1. RbS<sub>2</sub>Sb (P-1): DFT (r2SCAN) formation enthalpy -0.9 eV/atom
2. ILiTe (P4<sub>1</sub>): r2SCAN+rVV10 formation enthalpy -0.8 eV/atom
3. SbTe<sub>4</sub>Y (P4/nmm): r2SCAN+rVV10 formation enthalpy -0.7 eV/atom
4. Lu2Cr4GaAl (R-3m): r2SCAN+rVV10 formation enthalpy -0.2 eV/atom
5. Au<sub>5</sub>Ca (F-43m): DFT (r2SCAN) formation enthalpy -0.4 eV/atom
6. BaKO<sub>4</sub>V (Pnma): DFT (r2SCAN) formation enthalpy -2.9 eV/atom
7. LiLu<sub>2</sub>S<sub>3</sub> (Immm): DFT (r2SCAN) formation enthalpy -2.1 eV/atom
8. B<sub>2</sub>F<sub>2</sub>O<sub>4</sub>Zr (Amm2): hybrid DFT (HSE06) formation enthalpy -3.0 eV/atom
9. Ag<sub>2</sub>CsNaTe<sub>2</sub> (I4/mcm): DFT (r2SCAN) formation enthalpy -0.7 eV/atom
10. GeIrSc (Ima2): DFT (r2SCAN) formation enthalpy -1.0 eV/atom
11. CdRbScTe<sub>3</sub> (Cmcm): DFT (r2SCAN) formation enthalpy -1.1 eV/atom
12. Au<sub>3</sub>Sb<sub>2</sub>Tl<sub>2</sub> (P2/m): DFT (r2SCAN) formation enthalpy 0.0 eV/atom
13. zinc-blende SeZn (F-43m): r2SCAN+rVV10 formation enthalpy -0.8 eV/atom; vs measured: formation enthalpy -39.1 kcal/mol (stilleite, 298 K)
14. AuScSe2 (R-3m): DFT (r2SCAN) formation enthalpy -1.2 eV/atom
15. Cu<sub>3</sub>Te<sub>4</sub>Ti (P-43m): r2SCAN+rVV10 formation enthalpy -0.4 eV/atom
16. Pd<sub>2</sub>Si<sub>2</sub>Th (I4/mmm): DFT (PBEsol) formation enthalpy -1.0 eV/atom
17. LBO (B<sub>3</sub>LiO<sub>5</sub>): DFT (r2SCAN) formation enthalpy -2.6 eV/atom; vs measured: formation enthalpy -2335.9 kJ/mol (orthorhombic, 298 K)
18. AgAuBa<sub>2</sub>Pb<sub>6</sub> (Amm2): DFT (r2SCAN) formation enthalpy -0.4 eV/atom
19. Ga<sub>2</sub>O<sub>5</sub>Si (P2<sub>1</sub>/m): DFT (r2SCAN) formation enthalpy -2.4 eV/atom
20. Ag3AuS2 (I4132): DFT (r2SCAN) formation enthalpy -0.1 eV/atom
21. AgTe<sub>2</sub> (P-3m1): r2SCAN+rVV10 formation enthalpy 0.0 eV/atom
22. AlF<sub>4</sub>Li (P2<sub>1</sub>/c): r2SCAN+rVV10 formation enthalpy -3.7 eV/atom
23. Pd<sub>3</sub>SrZn<sub>2</sub> (P6/mmm): DFT (PBEsol) formation enthalpy -0.6 eV/atom
24. CsBr3 (R-3m): DFT (r2SCAN) formation enthalpy -1.1 eV/atom; vs measured: CsBr3 (Pnma): formation enthalpy -432.6 kJ/mol, or -1.121 eV/atom (298.15 K, National Bureau of Standards evaluation of measurements)